First-principles data

t-zirconium(IV) oxide, -2% biaxial strain in the (110) plane by DFT-PBEsol → calculated minimum direct band gap 3.934 eV [experiment: ZrO2 (tetragonal, P42/nmc): smallest direct gap 5.87 eV (film, nanostructure, 5 nm layers in Al2O3 nanolaminate, Al2O3 absorption subtracted, optical transmission and reflection)]
LaNbO4 in Cmmm by SCAN → calculated minimum direct band gap 2.797 eV [experiment: LaNbO4 (C2/c): optical gap 4.35 eV (from a fit that allows for excitons, at an unstated temperature, by diffuse reflectance, on a powder)]
HfGeSi4N8 in Pm by MACE-MPA-0 (machine-learned potential) → cell volume per atom 11.9 Å3/atom
GaAl4As5 in Imm2 by PET-MAD-S 1.6+D3(BJ) (machine-learned potential) → formation enthalpy -0.57 eV per atom
HfTaNb2N4 in P2/m by DFT (r2SCAN) → density of states N(E) averaged over approximately E_F ± 0.2 eV 0.381 states/eV per atom
GeHf3O8 in C2, +1.12% shear strain between [001] and [010] by hybrid DFT (HSE06) → calculated electronic band gap 6.01 eV
Ag3Cu3Al2 in Pmm2 by AM05 → cell volume per atom 14.3 Å3/atom
LiCdPO4 in I-4, +0.8% biaxial strain in the (110) plane by DFT-PBE → unit-cell parameter a 5.034 Å, lattice constant c 7.667 Å, theoretical density 3.664 g cm⁻³, average nearest-neighbour interatomic distance 1.719 Å, shortest Cd–X distance (X in the first shell) 2.230 Å, maximum distance from Cd to its first-shell neighbors 2.232 Å
KMgH3 (potassium magnesium hydride) in Pm-3m, -0.75% biaxial strain in the (001) plane by PBE+D3 (remark: without LO-TO splitting) → highest Γ-point phonon frequency 1210 cm-1
cuprite-type Ag2O in Pn-3m, at 2 GPa by PET-OMat-S (machine-learned potential) → lowest ω_opt(Γ) (< 0 if imaginary) 23.46 cm-1
Sr2ZrSnO6 in I4/m, +0.75% biaxial strain in the (001) plane by HSE06@PBE → calculated minimum direct band gap 5.975 eV
InAlSb2 in P-4m2 by DFT-PBEsol → calculated minimum direct band gap 0.479 eV
scacchite (MnCl2) in R-3m by hybrid DFT (HSE06) (remark: not the ground state) → calculated electronic band gap 4.39 eV
Al3InGa2N6 in P3m1 by DFT (r2SCAN) → cell volume per atom 11.5 Å3/atom
FeB-type titanium monosilicide in Pnma by DFT-PBE → density of states N(E) averaged over approximately E_F ± 0.2 eV 0.866 states/eV per atom
bulk Janus 3R-MoSSe by optB88-vdW (remark: doubtful: it includes the strain energy of another functional's geometry) → formation enthalpy -0.85 eV per atom
Al2SbP in R3m by HSE06@PBE → calculated electronic band gap 1.06 eV
chalcopyrite copper indium selenide, +1% biaxial strain in the (110) plane, other dimensions held by DFT-PBE → energy relative to the unstrained structure 1.788 meV per atom, mean biaxial stress (tension positive) 1.188 GPa
zinc-blende aluminium nitride by GW (G0W0@PBE) → calculated electronic band gap 4.64 eV [experiment: band gap 5.34 eV (zincblende)]
BeHg3Zn2Te6 in Cm by DFT (r2SCAN) → theoretical density 6.745 g cm⁻³, average nearest-neighbour interatomic distance 2.638 Å, unit-cell parameter a 23.12 Å, unit cell dimension b 4.430 Å, lattice constant c 7.678 Å, cell angle beta (conventional cell) 109.4 deg
Pt4GeSi in P-6m2, on the lattice of Ru4GeSi by DFT (r2SCAN) → density of states N(E) averaged over approximately E_F ± 0.2 eV 0.460 states/eV per atom
Ba2SnTiO6 in P4/mmm, on the lattice of Pb2SnTiO6 by PBE0 → calculated electronic band gap 4.07 eV
CaZn2P2 in P-3m1, +3% biaxial strain in the (10-10) plane, other dimensions held by r2SCAN+rVV10 → calculated electronic band gap 0.87 eV
MnFe2Ni9 in Cmmm, +3% biaxial strain in the (100) plane, other dimensions held by DFT-PBEsol → average nearest-neighbour interatomic distance 2.465 Å, shortest Ni–X distance (X in the first shell) 2.449 Å, maximum distance from Ni to its first-shell neighbors 2.593 Å